DFT results

With r2SCAN, we obtain for Ag₅Au₃ (Amm2, no. 38) a V/N of 17.4 Å^3/atom.

Calculations on Ba4PbBr10 (I4/m) with r2SCAN yield a V/N of 37.3 Å^3/atom.

With PBEsol, we obtain for Y₂Zn₂Co (Immm, no. 71) (at 15 GPa) a V/N of 16.5 Å^3/atom.

Calculations on TaV₂Nb₂Si₁₀ (I4/mmm, no. 139) (at 2.5 GPa) with PET-OMat-S (machine-learned potential) yield a V/N of 13.8 Å^3/atom.

With HSE06, we obtain for YLuAl₂O₆ (P4/mmm, no. 123) a V/N of 9.8 Å^3/atom.

With rVV10, we obtain for NiSbSe₄ (C2/m, no. 12) (at 1 GPa) a V/N of 22.8 Å^3/atom.

Calculations on Y₂Sc₂O (P4/mmm, no. 123) (at 2 GPa) with PBEsol yield a V/N of 20.3 Å^3/atom.

With r2SCAN+D3(BJ), we obtain for C₄H₄N₈O₂ (P2₁/c, no. 14) (+2.4% uniaxial strain along [001]) a V/N of 9.8 Å^3/atom. When unstrained C4H4N8O2 (P21/c) is measured, the volume is 10.03 Å³/atom (153 K, diffraction).

With PET-OMat-S (machine-learned potential), we obtain for UIrPb2 (Immm) a V/N of 25.7 Å^3/atom.

Calculations on CuBiS₂ (I4̄2d, no. 122) with vdW-DF yield a V/N of 27.0 Å^3/atom. Experiment gives CuBiS2 (Pnma) a volume of 21.85 Å³/atom (diffraction).

With PBEsol, we obtain for Hf₆GaSi (P6̄m2, no. 187) a V/N of 19.2 Å^3/atom.

With MS-PBEl, we obtain for PtSbS (P2₁3, no. 198) a V/N of 20.0 Å^3/atom.

With HSE06, we obtain for ordered Cd₀.₆Zn₀.₄S₀.₂Te₀.₈ (Cm, no. 8) a V/N of 30.5 Å^3/atom.

With r2SCAN, we obtain for MoP₂ (Pa3̄, no. 205) a V/N of 18.2 Å^3/atom.

Calculations on C₂H₆Cd (P2₁/c, no. 14) (at 4 GPa) with optPBE-vdW yield a V/N of 8.7 Å^3/atom. When C2H6Cd (P21/c) at ambient pressure is measured, the volume is 11.16 Å³/atom (150 K, diffraction).

Calculations on Ag₂SnCl₆ (R3̄, no. 148) with PET-MAD-S 1.6+D3(BJ) (machine-learned potential) yield a V/N of 24.3 Å^3/atom.

Calculations on RbGaHf₂O₆ (P4/mmm, no. 123) (+4.5% biaxial strain in the (110) plane) with r2SCAN yield a V/N of 15.4 Å^3/atom.

Calculations on K₂NaTa₃O₉ (P3̄m1, no. 164) with r2SCAN yield a V/N of 12.6 Å^3/atom.

Calculations on Fe2CoGe (F-43m) (+2% biaxial strain in the (110) plane) with LDA yield a V/N of 11.1 Å^3/atom.

Calculations on FeGe2 (I4/mcm) with PBEsol yield a V/N of 13.8 Å^3/atom.

Calculations on BaAuAg (C2/m, no. 12) with PBEsol yield a V/N of 27.5 Å^3/atom.

With r2SCAN, we obtain for KLiAgAs (R3m, no. 160) a V/N of 25.2 Å^3/atom.

With r2SCAN, we obtain for CrZnO2 (R-3m) a V/N of 11.4 Å^3/atom.

With PET-OMAD-S (machine-learned potential), we obtain for Na₃TaSe₄ (I4̄2m, no. 121) a V/N of 31.8 Å^3/atom.

Calculations on wolframite-type ScNbO4 (P2/c) with r2SCAN yield a V/N of 11.7 Å^3/atom.

With r2SCAN, we obtain for Ba₂SrI₆ (P6̄2m, no. 189) (+0.8% uniaxial strain along [11-20]) a V/N of 41.1 Å^3/atom.

With LDA, we obtain for SrZrNi2Sb2 (R3m) a V/N of 20.6 Å^3/atom.

With rev-vdW-DF2, we obtain for ZrVS₂Se₂ (P3̄m1, no. 164) (-2% biaxial strain in the (0001) plane) a V/N of 20.5 Å^3/atom.

With r2SCAN+SOC, we obtain for Ti₅Mo₄ (P3̄m1, no. 164) a V/N of 16.1 Å^3/atom.

Calculations on thortveitite-type Mg2As2O7 (C2/m) with PBEsol yield a V/N of 11.9 Å^3/atom. As measured, it has a volume of 11.77 Å³/atom (diffraction).

Calculations on FeZn₁₃ (C2/m, no. 12) (-1.2% biaxial strain in the (001) plane) with PBEsol yield a V/N of 13.5 Å^3/atom. Experimentally, unstrained FeZn13 (C2/m) has a volume of 14.66 Å³/atom (293 K, diffraction).

Calculations on Zr₂IrCo₃Si₄ (P4̄m2, no. 115) with SG4 yield a V/N of 13.7 Å^3/atom.